Simulation summary

Q: What does MACE-MPA-0 (machine-learned potential) give for TiAlRu (space group Pmma) (2 + 2 superlattice)?
A: The atomic volume is 15.1 Å³ per atom.

Q: What does GGA-PBEsol give for GaLiCo4Ge2 (space group P4/nmm) (2/2 superlattice)?
A: The atomic volume is 11.1 Å³ per atom.

Task: estimate the PET-OMat-S (machine-learned potential) result for Ga4Co2Mn (space group P4/mmm).
Answer: atomic volume 13.6 Å³ per atom

Task: estimate the r²SCAN result for indium niobate (space group P21212).
Answer: atomic volume 12.1 Å³ per atom
As measured, InNbO4 (P2/c) has a volume of 11.96 Å³/atom (diffraction).

Task: estimate the HSE result for Sr2FeRuO6 (space group Fm-3m).
Answer: atomic volume 12.0 Å³ per atom

Q: What does HSE12 give for ordered Cd0.5Hg0.5Te (space group P3m1) (1/1 superlattice)?
A: The atomic volume is 35.1 Å³ per atom.

Task: estimate the GGA-PBEsol result for Ru3Ir (space group P63/mmc).
Answer: atomic volume 13.5 Å³ per atom

Task: estimate the r²SCAN result for Zn4Au4LuYMg2 (space group P2/m) (1/1 superlattice).
Answer: atomic volume 18.6 Å³ per atom